We ran r2SCAN on cubic Dy3Au3P4 [I-43d] and found that its V/N is 20.0 Å3/atom.
When CsCl-type YZn is calculated with r²SCAN+rVV10, the V/N is 22.4 Å3/atom. Measurements on it find a volume of 22.56 Å³/atom (diffraction).
When hexagonal La5Sb3 [P63/mcm] is calculated with r²SCAN+rVV10, the V/N is 32.7 Å3/atom.
When Zn5In2S8 [C2] is calculated with r2SCAN, the V/N is 21.7 Å3/atom.
When tetragonal TlYTe4 [P4/nbm] is calculated with r2SCAN, the V/N is 33.8 Å3/atom.
We ran r2SCAN on tetragonal NiRh14 [P42/mnm] and found that its V/N is 14.1 Å3/atom.
When LaY2Co [Pnma] is calculated with r2SCAN, the V/N is 27.2 Å3/atom.
When monoclinic lead metaniobate (PbNb2O6) [C2/c] is calculated with r2SCAN, the V/N is 13.2 Å3/atom. Experiment gives PbNb2O6 (R3m) a volume of 13.62 Å³/atom (diffraction).
We ran r²SCAN+rVV10 on Ag5Cd3 [C2/m] and found that its V/N is 17.9 Å3/atom.
We ran r2SCAN on wurtzite aluminum nitride [P63mc] (no spin) and found that its V/N is 10.4 Å3/atom. In the lab, AlN (P63mc) shows a volume of 10.43 Å³/atom (diffraction).
When MnTa2O6 [P42/mnm] is calculated with r2SCAN, the V/N is 11.8 Å3/atom. Experiment gives MnTa2O6 (Pbcn) a volume of 11.71 Å³/atom (diffraction).
We ran r²SCAN+rVV10 on rhombohedral ZnInAsSe [R3m] and found that its V/N is 25.5 Å3/atom.
When triclinic K7LiCa8Bi8Cl48 [P1] is calculated with HSEsol, the V/N is 31.8 Å3/atom.
When monoclinic Bi2In4Se9 [P21/m] is calculated with r²SCAN+rVV10, the V/N is 27.2 Å3/atom.
When tetragonal HfVGa [I4/mmm] is calculated with PBEsol, the V/N is 16.3 Å3/atom.
When monoclinic TiSi2O6 [C2/c] is calculated with r²SCAN+rVV10, the V/N is 11.5 Å3/atom.